According to GW (G0W0 from HSE06), ZnHg$_2$CdTe$_4$ in P3m1 has a calculated band gap of 0.76 eV. At the HISS level, Sn$_2$NbTa$_2$ in P4/mbm shows a calculated band gap of 0.00 eV. At the HSE06 level, In$_3$GaBAs$_5$ in Cm shows a calculated band gap of 0.56 eV. At the PBEsol level, CdCaO$_2$ in P4/mmm shows a calculated band gap of 0.39 eV. As measured, Cd0.5Ca0.5O (alloy, Fm-3m) has an optical gap of 2.83 eV. At the r2SCAN level, CdCu$_2$GeSe$_3$Te in Cm (remark: doubtful: the gap is so narrow that the bands may be crossed or inverted) shows a calculated band gap of 0.12 eV. At the PBEsol level, GaAgGeSe$_4$ in I$\bar{4}$ (on the lattice of AgGaSiSe4) shows a calculated band gap of 1.08 eV. Experimentally, unstrained GaAgGeSe4 (tetragonal) has a band gap of 2.27 eV. At the r2SCAN level, AlRh in I41/amd shows a calculated band gap of 0.00 eV. At the WC level, Cd2InN in P63/mmc shows a calculated band gap of 0.00 eV. According to r2SCAN, CaIrCu in Imma (on the lattice of CaIrPd) has a calculated band gap of 0.00 eV. According to GAM, Pd3O4 in Cmmm has a calculated band gap of 0.00 eV. At the HLE16 level, chalcopyrite ZnGeP2 in I-42d (-1.5% biaxial strain in the (001) plane) shows a calculated band gap of 1.87 eV. When unstrained ZnGeP2 (I-42d) is measured, the band gap is 2.2 eV. At the HSEsol level, Al$_2$In$_4$NSb$_3$As$_2$ in Pm shows a calculated band gap of 0.00 eV. At the M08-SO level, TaScO$_4$ in C2/c shows a calculated band gap of 8.71 eV. At the HSE06 level, In2PbI6 in R3 shows a calculated band gap of 1.77 eV. According to LDA, YLaRbKTe$_4$ in P2/m (-0.8% biaxial strain in the (001) plane) has a calculated band gap of 1.29 eV. At the LC-ωPBE level, RhGaBr6 in C2 shows a calculated band gap of 8.22 eV. According to ωB97X, Pd$_2$ZrO$_6$ in P$\bar{3}$1m (+1% uniaxial strain along [1-100], other dimensions held) (remark: doubtful: the k-points may have missed a band edge, or a crossing of bands) has a calculated band gap of 7.66 eV. According to HSE06, Mg$_2$CaEuBa$_2$ in I4/mmm (remark: not the ground state) has a calculated band gap of 0.00 eV. According to HSE06, Na2Cu2ZrSe4 in C2/m has a calculated band gap of 0.50 eV. At the rMGGAC level, HgNa$_2$Te$_2$ in I4/mmm shows a calculated band gap of 1.75 eV. At the HSE06 level, HgCd$_2$MgSe$_4$ in I$\bar{4}$2m (-1.2% biaxial strain in the (001) plane) shows a calculated band gap of 1.56 eV. At the AM05 level, Ba2TiSnO6 in Fm-3m shows a calculated band gap of 2.65 eV. According to HSE06, HfNb5Pd2 in Immm (+1% biaxial strain in the (100) plane) has a calculated band gap of 0.00 eV. At the HSE06@PBE level, TlRbO$_2$ in R$\bar{3}$m shows a calculated band gap of 2.04 eV.